First-principles data

Crystal  Space group  Case  Method  Remark  Result  experimental value
BiSI (bismuth sulfoiodide)  #12  -  rVV10  -  E_form -0.65 eV/atom  BiSI (Pnma): formation enthalpy -120 kJ/mol (at 298 K, by electromotive force measurements)
Cs₄Na₂PAs  #187  -  PET-MAD-S 1.6 (machine-learned potential)  -  Voigt–Reuss–Hill shear modulus 7.57 GPa; polycrystalline Young's modulus (Hill) 18.72 GPa; second-order elastic constant C11 26.52 GPa; second-order elastic constant C12 9.07 GPa; second-order elastic constant C13 9.16 GPa; second-order elastic constant C33 10.87 GPa  -
ScAl₂N₃  #156  under an applied pressure of 8 GPa  r²SCAN  without LO-TO splitting  highest optical phonon frequency at Γ 828 cm^-1  -
Hf₂Zr₂S₃Se₅  #156  -1.5% equibiaxial strain in (0001)  r2SCAN+D3(BJ)  -  lowest zone-centre optic mode frequency (negative when imaginary) 15.74 cm^-1  -
K3ZnF6  P-1  -  r²SCAN  -  lowest zone-centre optic mode frequency (negative when imaginary) 49.28 cm^-1  -
VRh  #65  +1.6% axial strain in the [001] direction  GAM  -  lowest zone-centre optic mode frequency (negative when imaginary) 146.1 cm^-1  -
MgZn4Se3Te2  Cm  -  GGA-PBEsol  -  electron effective mass m* 0.10 mₑ  -
CaY2O4  Fd-3m  -  GGA-PBEsol  -  maximum zone-centre vibrational frequency of the computational cell 550.9 cm^-1  -